Calculated properties

| formula | space group | case | functional | remark | result | observed |
|---|---|---|---|---|---|---|
| TlLaP2Se6 | P21/c, #14 | - | DFT-HSE06 | - | theoretical band gap 2.7 eV | - |
| lutetium oxyiodide | P4/nmm, #129 | - | DFT-r2SCAN | - | electronic permittivity by r2SCAN 4.61 | - |
| La4Pt3Te | Cmcm, #63 | - | r2SCAN+rVV10 | - | magnetic moment 0.0 μB/atom | - |
| TlO(OH) | Pmn21, #31 | - | DFT-HSE06 | - | theoretical band gap 1.2 eV | - |
| beta-nickel(II) pyrophosphate | - | - | r2SCAN+U | - | largest atomic moment 1.74 μB; magnetisation 0.00 T; lead of parallel spins over the best other order -4 meV per magnetic atom | - |
| SrAs2O6(10-11) surface | P-31m, #162 | - | r2SCAN+rVV10 | - | semilocal electron affinity 3.56 eV; semilocal ionisation energy 7.99 eV | - |
| bismuth niobate | P-1, #2 | - | DFT-HSE06 | - | theoretical band gap 3.9 eV | band gap 3.36 eV (powder, diffuse reflectance) |
| Ge13Sb13Te32 | P1, #1 | C interstitial | r2SCAN+rVV10 | - | binding energy of one added C atom -2.47 eV; volume that one added C atom takes up 24.6 Å³; change of the cell's net moment with one C atom added 0.00 μB | - |
| rock-salt strontium polonide | - | - | DFT-r2SCAN | - | density 6.11 g/cm³; energy above competing phases -370 meV/atom; cohesive energy 3.76 eV/atom | density 6.3 g/cm³ (halite type) |
| AgHC2O2(010) surface | P21/c, #14 | slab: large | the study of adsorption in HSE06+D4 (starting from r2SCAN+rVV10's structures) | - | adsorption energy of CO by HSE06+D4 -0.37 eV | - |
| KLaO2 | R-3m | neutral O vacancy | DFT-HSE06 | - | change of the net moment by a vacancy 0.00 μB | - |
| AgW2SbO8 | C2/m, #12 | - | DFT-HSE06 | - | theoretical least direct gap 3.40 eV | - |
| HfSi26C27(311) surface | F-43m, #216 | - | DFT-r2SCAN | may be polar | surface energy 3.6 J/m2 | - |
| YbCuAl2 | R-3m, #166 | - | DFT-r2SCAN | - | volume 18 Å³/atom | - |
| Bi23WTe24Se24(001) surface | P1, #1 | - | r2SCAN+rVV10 | - | surface energy 0.4 J/m2 | - |
| LiBa3Pb3 | C2/m, #12 | - | r2SCAN+rVV10 | - | bulk modulus 28 GPa | - |
| wurtzite zinc(II) oxide | P63mc, #186 | substitutional In on the Zn site | a hydrogen-like model (on r2SCAN's band mass) | a hydrogen-like estimate | defect's deepest level by HSE06, from the nearer band edge 0.03 eV; In's donor level below the conduction-band bottom, by HSE06 0.03 eV | - |
| indium monosulfide | Pnnm, #58 | substitutional Cd on the In site | the study of a defect (r2SCAN, against HSE06's band edges, with one trapped carrier's self-interaction removed) | - | defect's formation energy in mid-gap, under the growth that favours it 0.85 eV | - |
| α-pentatantalum trisilicide(101) surface | I4/mcm, #140 | - | DFT-r2SCAN | - | surface energy 2.3 J/m2 | - |
| MgTi3Co4(11-20) surface | R-3m, #166 | - | RPBE | - | adsorption energy of whole N2 in RPBE -1.05 eV | - |
| O3-NaScO2 | R-3m | - | DFT-HSE06 | - | formation energy -3.0 eV/atom | - |
| zinc pyroarsenate | C2/m, #12 | - | DFT-HSE06 | - | theoretical least direct gap 4.64 eV; theoretical band gap with spin-orbit coupling 4.16 eV | - |
| MnPd5Si | P4/mmm, #123 | - | r2SCAN+rVV10 | - | bulk modulus 175 GPa | - |
| RbNa3Tl | Cmmm, #65 | - | r2SCAN+rVV10 | - | shear modulus 3 GPa; Young's modulus 9 GPa | - |
| AlTi4N3 | P63/mmc | - | DFT-r2SCAN | - | density 4.81 g/cm³; energy above competing phases -22 meV/atom; cohesive energy 6.22 eV/atom; states at Fermi level 0.15 per eV per atom | density 4.6 g/cm³ (polycrystal, under 1 vol% TiN) |
| Li2TaNbO6 | R3 | Mo on Ta's site | the study of a defect (r2SCAN, against HSE06's band edges) | - | defect's formation energy in mid-gap, under the growth that favours it -0.54 eV | - |
| rhombohedral chromium(III) bromide | - | - | r2SCAN+rVV10 | - | density 4.58 g/cm³; energy above competing phases -249 meV/atom; cohesive energy 3.13 eV/atom | density 4.68 g/cm³, cohesive energy 2.94 eV per atom (heats of formation) |
| AgScSe2 | P-3m1 | (10-11) surface | DFT-r2SCAN | - | surface energy 0.4 J/m2 | - |
| Ga2SiTe | I-42d, #122 | - | a fit to the RPA's screening (on r2SCAN's bands) | - | inverse range of the screening 1.17 Å⁻¹ | - |
| Li2BaGeO4 | I-42m, #121 | - | HSE06+D3 | - | magnetic moment 0.0 μB/atom | - |
| scheelite-type thorium germanate | - | - | DFT-HSE06 | - | theoretical least direct gap 6.02 eV; theoretical band gap with spin-orbit coupling 5.98 eV | - |
| NaY(SO4)2 | I-4 | - | DFT-r2SCAN | - | density 3.84 g/cm³; energy above competing phases 58 meV/atom; cohesive energy 5.01 eV/atom | NaY(SO4)2 (monoclinic, P21/m): density 3.311 g/cm³ (X-ray density, powder XRD) |